Calculated properties

With r2SCAN+rVV10, we obtain for tetragonal LiBiOCl2 (P4/nmm) a D_calc of 5.48 g/cm³, a formation energy with respect to competing phases of 28 meV atom⁻¹ and a cohesive energy of 3.65 eV/atom.
Calculations on a H interstitial defect (H(i)) in monoclinic BaMg2Al2N4 (Cm) with the study of a defect (r2SCAN, against HSE06's band edges) yield an E_f(H_i⁺, E_F = E_VBM) of -0.89 eV and an E_form (mid-gap Fermi level, growth conditions favoring the defect) of 0.78 eV.
Calculations on a (11-20)-oriented surface of hexagonal HfTi2 (P6/mmm) with r2SCAN yield a surface energy of 2.11 J/m^2.
With PBE, we obtain for tetragonal CuZnTe2 (I-42d) a D_calc of 5.80 g/cm³, a formation energy with respect to competing phases of 50 meV atom⁻¹, a cohesive energy of 2.58 eV/atom and a density of states at the Fermi level of 0.69 per eV per atom.
With the learned potential PET-MAD (on structures that it relaxed and DFT didn't), we obtain for tetragonal BaMgBiF (P4/nmm) (ion: Mg, by: vacancy) a MLIP energy barrier for magnesium migration via the vacancy mechanism of 0.62 eV.
Calculations on GaAs with 20% GaP, doped with 10^18.9 cm⁻³ Mg, grown at 1000 °C with anion share 0.8 and 10^−2 bar of hydrogen, annealed at 500 °C with HSE (33% exact exchange) defect energies in mass action yield a log₁₀(p/cm⁻³) of 18.85, a base-10 logarithm of the equilibrium solubility in cm⁻³ of 19.29 and a dopant supersaturation of -0.200 eV.
Calculations on SrY2IrPt (Pmmn) with r2SCAN+rVV10 yield a D_calc of 7.88 g/cm³, a formation energy with respect to competing phases of 66 meV atom⁻¹, a cohesive energy of 5.68 eV/atom and a density of states at the Fermi level of 0.53 per eV per atom.
Calculations on HfO2: polar orthorhombic HfO2 with 2 La and 2 H added, and 2 Hf and 1 O removed, in charge state −2, structure 2e0e94 with PBEsol yield a total energy change from the initial state of -4.12 eV.
With r2SCAN, we obtain for rhombohedral NaTlO2 (R-3m) a cell volume per atom of 13.4 A^3/atom.
Calculations on tetragonal LaNi2Bi2 (P4/nmm) with r2SCAN yield a ΔE_f of -0.43 eV/atom.
With r2SCAN, we obtain for DyRh3B2 (P6/mmm) a D_calc of 10.45 g/cm³, a formation energy with respect to competing phases of -1 meV atom⁻¹ and a density of states at the Fermi level of 0.36 per eV per atom.
In the lab, CoO (NaCl type, Fm-3m) shows an ordered moment of 3.8 μB (for Co, extrapolated to 0 K). Calculations on wurtzite CoO with r2SCAN+U yield a highest magnetic moment on any atom of 2.46 μB, a magnetization of 0.00 T and an energy of the lowest non-ferromagnetic order relative to the ferromagnetic state of -56 meV per magnetic atom.
With HSE06, we obtain for CsRbLi2O2 (C2/m) a calculated bandgap energy of 3.77 eV.
With r2SCAN+D4, we obtain for tetragonal ZrNF (P4/nmm) a D_calc of 5.67 g/cm³ and a formation energy with respect to competing phases of 98 meV atom⁻¹.
With r2SCAN, we obtain for hexagonal CaTh2Cu3Si3 (P-6m2) a ΔE_f of -0.63 eV/atom.
In the lab, ZnTe (F-43m) shows a band gap of 2.39 eV (2 K). Calculations on ZnTe (F-43m) with HSE06 yield a calculated direct band gap of 2.30 eV.
Calculations on orthorhombic YUAsTe2 (Cmcm) with r2SCAN yield a net magnetization of 0.00 μB/atom.
With r2SCAN, we obtain for rhombohedral CaTm2HfS6 (R3) (remark: 4f moments left out) a net magnetization of 0.00 μB/atom.
Calculations on the SiH3OH molecule on a single Ge dimer of the germanium (100) surface with Serenity (CCSD(T)-in-PBE projector embedding) yield an E_bind (molecular adsorption) of 0.648 eV, a hydrogen transfer barrier of 0.342 eV, a dissociative adsorption energy (positive if bound) of 2.44 eV and an energy released on dissociation of 1.79 eV.
Calculations on a (0001)-oriented surface of rhombohedral BaScCu8 (R3m) with r2SCAN yield a surface energy of 0.73 J/m^2.
With r2SCAN, we obtain for Ir2BeAl (Fm-3m) a cell volume per atom of 12.2 A^3/atom.
Calculations on monoclinic Cs3BiCl6 (P21/c) with r2SCAN+rVV10 yield a ΔE_f of -1.94 eV/atom.
Calculations on trigonal Co2Ga3 (P-3m1) with r2SCAN yield a D_calc of 8.06 g/cm³, a formation energy with respect to competing phases of 33 meV atom⁻¹, a cohesive energy of 3.76 eV/atom and a density of states at the Fermi level of 0.62 per eV per atom.
Calculations on tetragonal BaAgAs (P4/nmm) with r2SCAN+rVV10 yield a ΔE_f of -0.83 eV/atom.